First-principles data

| crystal | symmetry | system | theory | result | observed |
|---|---|---|---|---|---|
| intermetallic Sc$_2$Ni$_3$Be | R$\bar{3}$m | spin-orbit: if heavy | anisotropic Eliashberg theory in r²SCAN | anisotropic Migdal–Eliashberg critical temperature T$_c$ (r²SCAN, SOC-corrected where applicable) 0.1 K | - |
| ordered ZnSe$_{0.8}$S$_{0.2}$ | R3m | - | r²SCAN | LTC in the direction of easiest heat flow at room temperature from the phonon Boltzmann equation at the r2SCAN level 15.72 W/(m K) | - |
| ordered MgSe$_{0.5}$S$_{0.5}$ | P$\bar{4}$m2 | temperature: 300, grain: 20, mass of: Mg, mass: 65.4 | Boltzmann equation in r²SCAN, with Mg's mass set to 65.4 | r2SCAN Boltzmann-transport lattice thermal conductivity κ$_{lat}$ at room temperature, averaged over x, y and z, with the mass of one element artificially changed 15.51 W/(m K); lattice thermal conductivity along the most conductive direction at room temperature (BTE, r2SCAN, atomic mass of one element changed) 16.42 W/(m K); minimum over directions of the lattice thermal conductivity κ$_l$ at room temperature from r2SCAN Boltzmann transport with mass substitution on one element 13.69 W/(m K); r2SCAN-BTE phonon thermal conductivity anisotropy factor (highest/lowest direction) at room temperature after changing the atomic mass of one element 1.20; direction-averaged κ$_L$ at room temperature without isotope scattering (r2SCAN phonon BTE, modified atomic mass for one element) 16.47 W/(m K); average phonon linewidth-to-frequency ratio at room temperature from the r2SCAN Boltzmann transport equation with the mass of one element modified 1.02 % | - |
| cubic BaSnO3 | Pm-3m | (110) surface | r²SCAN+rVV10 | γ$_{surf}$ 1.68 J m⁻² | - |
| MgSnP2 | I-42d | (110) surface | r²SCAN+rVV10 | ionization potential (IP) 5.69 eV | - |
| rubidium lanthanum telluride (RbLa$_3$Te$_4$) | P6$_3$/mmc | - | r²SCAN+rVV10 | cell volume per atom 36.9 Å³/atom | - |
| BiBaBS$_4$ | C2/m | - | HSE | calculated minimum direct energy gap 2.92 eV; calculated electronic band gap E$_g$ with SOC included 2.46 eV | band gap = 2.34 eV (experimental value quoted from Geng et al.) |
| Sc$_3$N$_2$S | P6$_3$/mmc | - | r²SCAN | mass density 4.05 g/cm³; energy above the convex hull of competing phases 21 meV/atom; cohesive energy 6.24 eV atom⁻¹; total DOS at the Fermi energy 0.21 per eV per atom | - |